{"compound": "GaIn₅P₆", "space_group": "P3m1, #156", "method": "PET-MAD-S 1.6 (machine-learned potential)", "B_0 [GPa]": 67}
{"compound": "Al₂IrRu₃Ti₂", "space_group": "I-4m2, #119", "method": "vdW-DF3-opt1", "density of states N(E) averaged over approximately E_F ± 0.2 eV [states/eV per atom]": 0.503}
{"compound": "CaZrCo2", "space_group": "P4/mmm", "method": "PET-OMat-S (machine-learned potential)", "G_H [GPa]": 41.66, "Young's modulus (Voigt–Reuss–Hill average) [GPa]": 107.0, "elastic stiffness constant C11 [GPa]": 151.9, "elastic stiffness constant C12 [GPa]": 54.20, "elastic stiffness constant C13 [GPa]": 46.58, "elastic stiffness constant C33 [GPa]": 146.4}
{"compound": "MnAuS₂", "space_group": "R-3m, #166", "method": "SevenNet-l3i5 (machine-learned potential)", "elastic stiffness constant C44 [GPa]": 23.36, "Hill-averaged Poisson ratio": 0.364, "aggregate compressional wave velocity V_P [km/s]": 4.515, "transverse wave speed c_T in a polycrystalline solid [km/s]": 2.090, "Debye temperature from elastic constants [K]": 268.2}
{"compound": "ZnCdMgO₃", "space_group": "P6₃mc, #186", "method": "PBEsol", "remark": "without LO-TO splitting", "ω_max(Γ) [cm^-1]": 600}
{"compound": "layered antiperovskite Na₄OI₂", "method": "WC", "calculated minimum vertical band gap [eV]": 2.314}
{"compound": "Mg₂Sr₄Sb₃As", "space_group": "Cm, #8", "method": "PBEsol", "atomic volume [Å3/atom]": 32}
{"compound": "Au₂RhHf", "space_group": "P4/mmm, #123", "method": "SCAN", "atomic volume [Å3/atom]": 16}
{"compound": "Hf2Ta3N4", "space_group": "P-3m1", "method": "SevenNet-0 (machine-learned potential)", "B_0 [GPa]": 274}
{"compound": "MgScCo4", "space_group": "F-43m", "method": "PET-OMat-S (machine-learned potential)", "G_H [GPa]": 42.96, "Young's modulus (Voigt–Reuss–Hill average) [GPa]": 115.2, "elastic stiffness constant C11 [GPa]": 161.4, "elastic stiffness constant C12 [GPa]": 99.79, "elastic stiffness constant C44 [GPa]": 53.66, "largest normal-mode wavenumber at the simulation cell's Brillouin-zone center [cm^-1]": 318.2}
{"compound": "ordered HgSe₀.₅Te₀.₅", "space_group": "R3m, #160", "method": "LDA", "remark": "without LO-TO splitting", "ω_max(Γ) [cm^-1]": 128}
{"compound": "Hg3S2Se", "space_group": "Cmc21", "method": "OFR2", "remark": "doubtful: it includes the strain energy of another functional's geometry", "E_f [eV per atom]": -0.2}
{"compound": "B20 PtAl", "space_group": "P213", "system": "+1.5% shear strain between [110] and [001]", "method": "r2SCAN-L", "density of states N(E) averaged over approximately E_F ± 0.2 eV [states/eV per atom]": 0.220, "energy difference ΔE with respect to the unstrained lattice [meV atom⁻¹]": 0.780, "shear stress τ [GPa]": 1.117}
{"compound": "ordered Na₀.₅K₀.₅H", "space_group": "R3m, #160", "method": "DD-RSH-CAM", "calculated minimum vertical band gap [eV]": 5.978}
{"compound": "ScK₂CsP₂O₈", "space_group": "P-3m1, #164", "system": "under uniaxial strain of +1.2% in the [11-20] direction", "method": "HSEsol", "calculated E_gap [eV]": 6.1}
{"compound": "potassium indium double tungstate", "space_group": "P-3m1, #164", "method": "PET-OMat-S (machine-learned potential)", "G_H [GPa]": 17.31, "Young's modulus (Voigt–Reuss–Hill average) [GPa]": 43.66, "elastic stiffness constant C11 [GPa]": 81.76, "elastic stiffness constant C12 [GPa]": 36.46, "elastic stiffness constant C13 [GPa]": 12.63, "elastic stiffness constant C33 [GPa]": 30.67}
{"compound": "Cs2TeBr6", "space_group": "I4/mmm", "method": "PBEsol", "atomic volume [Å3/atom]": 36, "observed": "Cs2TeBr6 (Fm-3m): volume 35.85 Å³/atom (diffraction)"}
{"compound": "YLa₃O₆", "space_group": "P3m1, #156", "method": "DD-r2SCANH", "calculated E_gap [eV]": 6.3}
{"compound": "beryllium telluride", "space_group": "F-43m, #216", "system": "(110) plane strained biaxially by +1.2%", "method": "WC", "energy difference ΔE with respect to the unstrained lattice [meV atom⁻¹]": 2.552, "average in-plane stress (σ_xx + σ_yy)/2 (tensile > 0) [GPa]": 1.576}
{"compound": "NiMg₅", "space_group": "P4/mmm, #123", "method": "PBEsol", "atomic volume [Å3/atom]": 19}
{"compound": "MgSr₂Ba", "space_group": "Fm-3m, #225", "method": "SCAN", "atomic volume [Å3/atom]": 45}
{"compound": "Pb2AlTaO6", "space_group": "Fm-3m", "system": "-2% biaxial strain in the (001) plane", "method": "HSE06", "ρ_calc [g cm⁻³]": 10.10, "mean nearest-neighbour distance [angstrom]": 2.077, "minimum distance from O to its nearest neighbors [angstrom]": 1.876, "longest O bond length in the first coordination shell [angstrom]": 2.006, "ε_zz (z normal to the (001) plane) [%]": 2.115}
{"compound": "CrNb₄", "space_group": "R-3m, #166", "method": "r2SCAN+rVV10", "density of states N(E) averaged over approximately E_F ± 0.2 eV [states/eV per atom]": 1.062}
{"compound": "GaCdIr₂", "space_group": "Cmmm, #65", "method": "r2SCAN", "density of states N(E) averaged over approximately E_F ± 0.4 eV [states/eV per atom]": 0.364, "largest normal-mode wavenumber at the simulation cell's Brillouin-zone center [cm^-1]": 232.7}